DFT results

* CCr<sub>2</sub>Mo (space group No. 63): DFT-r2SCAN formation enthalpy 0.08 eV atom⁻¹
* TcCo2Ga4 (space group R-3m): DFT-r2SCAN formation enthalpy -0.14 eV atom⁻¹
* Ga<sub>2</sub>Ru (space group No. 225): r2SCAN+rVV10 formation enthalpy -0.13 eV atom⁻¹ [measured: Ga2Ru (Fddd): formation enthalpy = -123 kJ/mol (give or take 0.017, by direct synthesis calorimetry)]
* Ge<sub>2</sub>MnSe<sub>4</sub> (space group No. 12): r2SCAN+U+rVV10 formation enthalpy -0.40 eV atom⁻¹
* Ga<sub>3</sub>La<sub>2</sub>Rh<sub>4</sub> (space group No. 64): DFT-r2SCAN formation enthalpy -0.87 eV atom⁻¹
* Y3IrO6 (space group R-3): DFT-r2SCAN formation enthalpy -3.05 eV atom⁻¹
* Ba<sub>4</sub>HfO<sub>12</sub>Ti<sub>3</sub> (space group No. 107): r2SCAN+rVV10 formation enthalpy -3.54 eV atom⁻¹
* Ag<sub>2</sub>SSnTe<sub>3</sub>Zn (space group No. 8): HSEsol formation enthalpy -0.31 eV atom⁻¹
* AgCdCuS<sub>4</sub>Si (space group No. 7): DFT-r2SCAN formation enthalpy -0.60 eV atom⁻¹
* BaPd<sub>2</sub>Zn<sub>2</sub> (space group No. 139): r2SCAN+rVV10 formation enthalpy -0.51 eV atom⁻¹
* Cs<sub>8</sub>Cu<sub>16</sub>PtSe<sub>32</sub>V<sub>7</sub> (space group No. 1): r2SCAN+rVV10 formation enthalpy -0.78 eV atom⁻¹
* Nb<sub>3</sub>Te<sub>4</sub> (space group No. 176): DFT-r2SCAN formation enthalpy -0.56 eV atom⁻¹
* Sc4V23HgGe24 (space group C2): DFT-r2SCAN formation enthalpy -0.42 eV atom⁻¹
* Sc11Ge10 (space group I4/mmm): DFT-PBEsol formation enthalpy -0.90 eV atom⁻¹
* NaPrTe2 (space group R-3m): r2SCAN+rVV10 formation enthalpy -1.58 eV atom⁻¹
* CuSi<sub>3</sub>Y<sub>2</sub> (space group No. 69): DFT-r2SCAN formation enthalpy -0.80 eV atom⁻¹
* Fe7Co2 (space group P-3m1): OFR2 formation enthalpy -0.06 eV atom⁻¹
* Y2O2(O2) (space group C2/m): DFT-HSE06 formation enthalpy -3.08 eV atom⁻¹
* NASICON-type CsHf<sub>2</sub>O<sub>12</sub>P<sub>3</sub>: DFT-r2SCAN formation enthalpy -3.00 eV atom⁻¹
* CuLa<sub>3</sub>Ni<sub>3</sub> (space group No. 63): DFT-r2SCAN formation enthalpy -0.25 eV atom⁻¹
* CeSiSm (space group No. 139): r2SCAN+rVV10 formation enthalpy -0.65 eV atom⁻¹
* Na<sub>2</sub>O<sub>6</sub>TiU (space group No. 14): DFT-r2SCAN formation enthalpy -2.95 eV atom⁻¹
* 21R-Ba<sub>7</sub>Ca<sub>2</sub>Mn<sub>5</sub>O<sub>20</sub>: r2SCAN+U formation enthalpy -2.64 eV atom⁻¹
* RuZr<sub>3</sub> (space group No. 123): DFT-r2SCAN formation enthalpy -0.32 eV atom⁻¹
* InAlN2 (space group I-42d): r2SCAN+rVV10 formation enthalpy -0.88 eV atom⁻¹
* Ga<sub>8</sub>IrSc<sub>2</sub> (space group No. 123): DFT-r2SCAN formation enthalpy -0.54 eV atom⁻¹
* BrCd<sub>2</sub>Sb (space group No. 122): HSE06+D3 formation enthalpy -0.28 eV atom⁻¹
* HgTi3N2 (space group P63/mmc): DFT-r2SCAN formation enthalpy -1.41 eV atom⁻¹
* CrMo<sub>16</sub>W<sub>15</sub> (space group No. 216): DFT-r2SCAN formation enthalpy 0.01 eV atom⁻¹
* NaSb<sub>4</sub>Te<sub>7</sub> (space group No. 164): r2SCAN+rVV10 formation enthalpy -0.24 eV atom⁻¹
* CaAl<sub>2</sub>O<sub>4</sub> (monocalcium aluminate) (space group No. 33): DFT-r2SCAN formation enthalpy -3.31 eV atom⁻¹ [measured: CaAl2O4 (P21/c): formation enthalpy = -2327 kJ/mol (298 K)]
* Ba<sub>7</sub>Cu<sub>24</sub>O<sub>32</sub>Zn (space group No. 42): DFT-PBEsol formation enthalpy -1.06 eV atom⁻¹